Computed values

Compound & Space group & System & Method & Remark & Result & measured \\
\hline
(001)-oriented FeSi-type CrSi surface & - & 6.8 Å film & r2SCAN & doubtful & mean density of states in a window of roughly ±0.2 eV centred on E_F 0.814 states/eV per atom & - \\
(0001)-oriented Fe3Ni2 surface & R-3m, rhombohedral & 12.3 Å film & PBE & - & surface energy 2.23 J/m2 & - \\
GeCr2SiTe6 & R3, rhombohedral & - & vdW-DF & - & total magnetic moment per atom 0.60 Bohr magnetons per atom & - \\
(001)-oriented orthorhombic NiSi surface & Pnma, orthorhombic & 11.2 Å film & PBE & - & electron work function 4.44 eV & NiSi (Pnma): work function 4.82 eV \\
(110)-oriented zinc-blende BP surface & F-43m, cubic & 20.9 Å film & HSE06@PBE & - & calculated bandgap energy 1.17 eV & bulk BP (F-43m): band gap 2.0 eV (300 K) \\
PtSeTe & P3m1 & sheet, 1 layer & PBEsol & doubtful: it includes the strain energy of another functional's geometry & formation enthalpy -0.31 eV/atom & - \\
MoWSe4 & P-3m1, trigonal & - & PBE+D3(BJ) & - & unit-cell edge length a 3.280 Å; c-axis lattice parameter 25.52 Å & - \\
Co4SiGe & Pmc21 & - & PET-OMat-S (machine-learned potential) & - & formation enthalpy -0.30 eV/atom & - \\